First-principles data

## orthorhombic KUO3Br in Cmcm, No. 63
r²SCAN results
V/N: 22 Å³/atom

## trigonal SbP2O6F2 in P-3, No. 147
r2SCAN+rVV10 results
V/N: 14 Å³/atom

## rhombohedral CaHfAsP in R3m, No. 160
r²SCAN results
V/N: 22 Å³/atom

## monoclinic ZnSb2F8 in C2/m, No. 12
r2SCAN+rVV10 results
V/N: 14 Å³/atom

## rhombohedral Nb2Zn3Ga in R-3m, No. 166
r²SCAN results
V/N: 15 Å³/atom

## rhombohedral ThH2Br2 in R-3m, No. 166
r2SCAN+rVV10 results
V/N: 21 Å³/atom

## rhombohedral Ba4AuSb2 in R-3m, No. 166
r2SCAN+rVV10 results
V/N: 40 Å³/atom

## cubic ScFe4P12 in Im-3, No. 204
r²SCAN results
V/N: 14 Å³/atom

## triclinic CsAlAs2O7 in P-1, No. 2
r²SCAN results
V/N: 15 Å³/atom

## cubic SrCoZn3 in Pm-3m, No. 221
r²SCAN results
V/N: 20 Å³/atom

## monoclinic Ag3MoI2Br6 in C2/m, No. 12
r2SCAN+U+rVV10 results
V/N: 28 Å³/atom

## monoclinic CsNiAsF6 in C2, No. 5
r2SCAN+U results
V/N: 18 Å³/atom

## Co5SiB2 in I4/mcm
r²SCAN results
V/N: 9 Å³/atom

## orthorhombic CuAu5Al in Cmcm, No. 63
r²SCAN results
V/N: 17 Å³/atom

## trigonal La4Se2Cl3 in P-3m1, No. 164
r2SCAN+rVV10 results
V/N: 28 Å³/atom

## Au3Sb in Cmcm
r²SCAN results
V/N: 20 Å³/atom

## monoclinic CsK2VBr8 in P2/m, No. 10
r2SCAN+rVV10 results
V/N: 31 Å³/atom

## orthorhombic SrAg2Al5 in Immm, No. 71
r²SCAN results
V/N: 20 Å³/atom

## monoclinic TlNpCl5 in C2/c, No. 15
r2SCAN+U results
V/N: 34 Å³/atom

## triclinic VO2 in P1, No. 1
r2SCAN+U results
V/N: 10 Å³/atom
experiment: VO2 (P21/c): volume = 9.84 Å³/atom (diffraction)

## tetragonal K3ZnBr5 in I4/mcm, No. 140
r2SCAN+rVV10 results
V/N: 31 Å³/atom

## hexagonal Sc4C2TeSe in P-6m2, No. 187
r²SCAN results
V/N: 17 Å³/atom

## tetragonal Bi2O2S in I4/mmm, No. 139
r²SCAN results
V/N: 18 Å³/atom

## monoclinic VRu3Ir in P21/m, No. 11
r²SCAN results
V/N: 14 Å³/atom

## monoclinic AgPdCl6 in C2/c, No. 15
r2SCAN+rVV10 results
V/N: 24 Å³/atom

## orthorhombic LaSc4S6 in Cmcm, No. 63
r²SCAN results
V/N: 20 Å³/atom

## monoclinic AgSbSe2 in Cm, No. 8
r2SCAN+rVV10 results
V/N: 24 Å³/atom

## monoclinic Pd3Pt4Cu in C2/m, No. 12
r²SCAN results
V/N: 15 Å³/atom

## orthorhombic CeCrS3 in Pnma, No. 62
r²SCAN results
V/N: 19 Å³/atom

## Ca3Au4Zn4 in Immm
r²SCAN results
V/N: 21 Å³/atom

## Y2CuGe4O12 in P-1
r2SCAN+U results
V/N: 13 Å³/atom

## trigonal Ga4Cr2O9 in P-3c1, No. 165
r2SCAN+U results
V/N: 10 Å³/atom